Compound, Space group, System, Method, Remark, Result, measured
TeOCl2, Pca21, -, PBEsol, doubtful: it includes the strain energy of another functional's geometry, ΔEf -0.70 eV per atom, -
gallium(III) antimonide (GaSb), -, -, HSE06, -, calculated band-gap energy 0.78 eV, "band gap 0.72 eV (zinc blende, 300 K, optical absorption)"
tetragonal CaRuZn2, P4/mmm, -, SCAN, -, ΔEf -0.09 eV per atom, -
alpha-elemental tin, -, "(110) biaxial strain, ε∥ = +1%, ε⊥ = 0", LAK, -, "density of states within about 0.2 eV of the Fermi energy 0.045 states/eV per atom; strain energy 2.041 meV/atom; average in-plane normal stress (+ tensile, − compressive) 0.824 GPa", -
Mg3ZnS4, R-3m, -, HSE06, doubtful: it includes the strain energy of another functional's geometry, ΔEf -1.32 eV per atom, -
orthorhombic B2GaInN4, Amm2, +2.4% strain applied along the [010] axis, r²SCAN+D3(BJ)-ATM, -, strain energy 4.950 meV/atom; axial stress under uniaxial loading (tensile positive) 6.879 GPa, -
tetragonal Cd4Se5Zn, I-4, -, PET-OMAD-S (machine-learned potential), -, lowest optical-branch frequency at the BZ center (negative for an imaginary mode) 48.58 cm⁻¹, -
rhombohedral Mg6O7Zn, R-3m, pressurized to 8 GPa, rigid-ion Morse (force field), -, average volume per atom 9.1 Å³ per atom, -
orthorhombic GaN3Sc2, Immm, (001) in-plane biaxial strain of +2.4%, LAK, -, calculated smallest direct gap 2.436 eV, -
monoclinic Cd2HgSeTe2, Cm, -, PBEsol, -, lowest optical-branch frequency at the BZ center (negative for an imaginary mode) 26.78 cm⁻¹, -
trigonal CdMgTe6Zn4, P3m1, -, r2SCAN, -, lowest optical-branch frequency at the BZ center (negative for an imaginary mode) 21.88 cm⁻¹, -
tetragonal Al6BaRh, P4/mmm, -, PET-OMAD-S (machine-learned potential), without LO-TO splitting, highest phonon wavenumber at q = 0 (without LO–TO splitting) 355 cm⁻¹, -